Simulation summary

compound; space group; case; method; result; observed
tetragonal Ni4Ta5Se2; I4/mmm; -; r²SCAN+rVV10; net magnetic moment μ 0.00 μB/atom; -
monoclinic VCuRb2O4; P21/c; -; r²SCAN; net magnetic moment μ 0.00 μB/atom; -
monoclinic Ir5Mo4Ge; P21/c; -; r²SCAN; "density 15.82 g cm⁻³; energy above the lowest-energy combination of other phases 72 meV atom⁻¹; E_coh per atom 6.47 eV/atom; DOS(E_F) 0.60 per eV per atom"; -
trigonal ScCa2AsS2; P3m1; -; r²SCAN+rVV10; E_f -2.17 eV/atom; -
PrCu3ScTc3O12; R-3; -; r²SCAN+U+rVV10; bulk modulus B_0 224 GPa; -
monoclinic Cu6Mn5Ti13O4; Cm; -; r²SCAN; E_f -0.94 eV/atom; -
NiGaMoO4; Imma; -; r²SCAN+U; bulk modulus B_0 199 GPa; -
orthorhombic RuNF2; Pmma; -; r²SCAN+rVV10; "density 4.41 g cm⁻³; energy above the lowest-energy combination of other phases 147 meV atom⁻¹; E_coh per atom 4.43 eV/atom; DOS(E_F) 0.32 per eV per atom"; -
Mo3MnFe2NH2; Fd-3m; -; r²SCAN; calculated band gap E_g 0.00 eV; -
monoclinic TcTiCa2O6; P21/c; (110)-oriented surface; r²SCAN; surface energy γ 1.42 J/m^2; -
cubic CdCu3O4; Pm-3n; -; r²SCAN+U; "maximum atomic magnetic moment μ_max 0.60 μB; net magnetization 0.00 T; ferromagnetic stabilization energy relative to the lowest competing magnetic order -70 meV per magnetic atom"; -
triclinic V2Mg4CuO10; P1; -; HSE06; "calculated lowest direct bandgap 2.92 eV; density 3.80 g cm⁻³; energy above the lowest-energy combination of other phases 63 meV atom⁻¹"; -
orthorhombic Ag2S; Cmcm; -; r²SCAN+rVV10; volume per atom 19.4 Å^3/atom; Ag2S (P21/c): volume = 18.90 Å³/atom (diffraction)
hexagonal Fe6WV; P-6m2; (11-20)-oriented surface; r²SCAN; surface energy γ 2.33 J/m^2; -
rhombohedral As2O3; R3m; -; evGW0 from r²SCAN; minimum vertical QP gap in eigenvalue-only self-consistent GW with fixed W (evGW0) 5.83 eV; As2O3 (monoclinic, P21/c): band gap = 4.0 eV
monoclinic Pd2NbYSe5; Cm; -; r²SCAN+rVV10; E_f -1.01 eV/atom; -